Computed values

We ran DFT (r2SCAN) on Ti3Au (P4/mmm) (+1% biaxial strain in the (001) plane) and found that its average volume per atom is 17 Å³/atom. Experiment gives unstrained Ti3Au (Pm-3m) a volume of 17.83 Å³/atom (diffraction). When monoclinic AlNbO4 (C2/m) (+3% uniaxial strain along [010]) is calculated with hybrid DFT (HSE06), the theoretical band gap is 5.0 eV. When Bi5SbWO12 (P1) (+3% biaxial strain in the (010) plane) is calculated with DFT (r2SCAN), the ε⊥ (normal to the (010) plane) is -1.694 %. We ran DFT (r2SCAN) on the Nb-Ag compound NbAg4 (I4/m) (-1% biaxial strain in the (001) plane) (remark: without LO-TO splitting) and found that its highest Γ-point phonon frequency is 184 cm⁻¹. When Y3Ge2 (yttrium germanide) (R-3m) is calculated with optB88-vdW, the electronic density of states near the Fermi level (within about 0.2 eV) is 1.368 states/eV per atom. When Si2GeSn (P-4m2) is calculated with r²SCAN+rVV10, the average volume per atom is 24 Å³/atom. We ran HISS on the Ti-Mg compound TiMg (P4/nmm) (remark: doubtful) and found that its electronic density of states near the Fermi level (within about 0.2 eV) is 0.408 states/eV per atom and its mean Fermi speed is 3.516 10⁵ m/s. We ran DFT (PBEsol) on Na2K4PAs (P-6m2) (remark: without LO-TO splitting) and found that its highest Γ-point phonon frequency is 171 cm⁻¹. When CaO (calcium oxide) (at 12 GPa) is calculated with r²SCAN+D4, the average volume per atom is 13 Å³/atom. Experimentally, CaO (Fm-3m) at ambient pressure has a volume of 13.92 Å³/atom (298 K, diffraction). We ran DFT (r2SCAN) on the Mo-Pd compound MoPd4 (I4/m) (+2% biaxial strain in the (001) plane) and found that its min. optical phonon freq. at Γ (imag. as negative) is 135.7 cm⁻¹. When Mg3SSe2 (Immm) is calculated with hybrid DFT (HSE06), the theoretical band gap is 2.9 eV. We ran HSE12 on cubic perovskite TiPbO3 and found that its theoretical minimum direct band gap is 3.101 eV.